Calculated properties

With DFT (LDA), we obtain for S₆Ti₂Zr (P-3m1) a bulk elastic modulus of 48 GPa.
With SevenNet-0 (machine-learned potential), we obtain for NbS₆Sr₂Ti (P4/mmm) a bulk elastic modulus of 61 GPa.
With DFT-PBE, we obtain for CuO₂Zn (P3m1) a bulk elastic modulus of 128 GPa.
With DFT-r2SCAN, we obtain for S₂SeSn₃ (P-3m1) (using the Cd₃S₂Se cell parameters) a bulk elastic modulus of 111 GPa.
With PBE+D3(BJ), we obtain for h-MgO a bulk elastic modulus of 131 GPa. In experiments on MgO (rock salt, Fm-3m), the bulk modulus is 162.8 GPa (single crystal, 300 K, Brillouin light scattering with XRD).
With GFN1-xTB (tight binding), we obtain for Ga₅InP₆ (R3) a bulk elastic modulus of 71 GPa.
Calculations on MgCr2O4 (Fd-3m) (at 5 GPa) with r²SCAN+rVV10 yield a bulk elastic modulus of 221 GPa. When MgCr2O4 (normal spinel, Fd-3m) at ambient pressure is measured, the bulk modulus is 182.5 GPa (literature compression study).
With MACE-MPA-0 (machine-learned potential), we obtain for Ba2PbMoO6 (P4/mmm) a bulk elastic modulus of 96 GPa.
Calculations on PdNi3GeSi3 (Pm) with PET-OMat-S (machine-learned potential) yield a bulk elastic modulus of 148 GPa.
Calculations on rock-salt SnTe (Fm-3m) with PET-OMAD-S (machine-learned potential) yield a bulk elastic modulus of 43 GPa. Measurements on SnTe (Fm-3m) find a bulk modulus of 43.3 GPa (cubic, single crystal, 250 K, from single-crystal elastic constants).
With DFT-PBEsol, we obtain for FISr (P6₃/mmc) a bulk elastic modulus of 41 GPa.
Calculations on W3Mn3B4 (Amm2) with MACE-MPA-0 (machine-learned potential) yield a bulk elastic modulus of 274 GPa.